At the SevenNet-l3i5 (machine-learned potential) level, Co2Ni2IrAl5 in P2/m shows a volume of 12.3 Å³/atom.

According to TPSS, orthorhombic B1 Fe1 in #63 (uniaxial strain ∥ [010]: +1%) (remark: doubtful) has a volume of 7.9 Å³/atom. Measurements on unstrained B1 Fe1 (Pnma) find a volume of 8.23 Å³/atom (300 K, diffraction).

At the r²SCAN level, orthorhombic P4 Ru1 in #20 shows a volume of 15.5 Å³/atom. Experimentally, P4 Ru1 (P-1) has a volume of 15.44 Å³/atom (diffraction).

At the PBEsol level, triclinic Ag1 Al1 Cu2 Ni12 in #2 (-1.5% biaxial strain parallel to (010)) shows a volume of 10.9 Å³/atom.

According to r2SCAN+D3(BJ), monoclinic C12H12S4 in #14 (at p = 3 GPa) has a volume of 8.8 Å³/atom. Experiment gives C12H12S4 (P21/c) at ambient pressure a volume of 10.66 Å³/atom (296 K, diffraction).

According to r²SCAN, Hf2Ni3CuAl2 in P3m1 has a volume of 14.3 Å³/atom.

According to rSCAN, tetragonal ordered In0.2Al0.8P0.8As0.2 in #82 has a volume of 21.8 Å³/atom.

At the PBEsol level, orthorhombic As1 W1 in #62 (+3% biaxial strain parallel to (001)) shows a volume of 16.5 Å³/atom.

According to PBEsol, tetragonal Ag1 Au5 Sb1 in #123 has a volume of 19.1 Å³/atom.

At the PBEsol level, orthorhombic Lu2 S3 in #62 (uniaxial strain ∥ [001]: +1%) shows a volume of 19.7 Å³/atom.

At the PBEsol level, tetragonal Ca1 Mo1 O3 in #140 shows a volume of 11.7 Å³/atom. Experimentally, Ca1 Mo1 O3 (Pnma) has a volume of 11.84 Å³/atom (diffraction).

At the PET-OMat-S (machine-learned potential) level, cubic Pd1 Sc2 Zn1 in #225 shows a volume of 18.5 Å³/atom.

At the PET-OMat-S (machine-learned potential) level, Zr2CoPtSi2 in C2/m shows a volume of 15.7 Å³/atom.

According to PBEsol, rhombohedral Cu1 S2 Sc5 Se6 in #160 (+0.5% biaxial strain parallel to (0001)) has a volume of 22.8 Å³/atom.

At the r²SCAN level, monoclinic Co1 Ru5 Sn6 in #12 (+2.4% biaxial strain parallel to (001)) (remark: doubtful) shows a volume of 19.8 Å³/atom.

According to LDA, trigonal As2 Te1 in #164 (at p = 1.5 GPa) has a volume of 23.7 Å³/atom.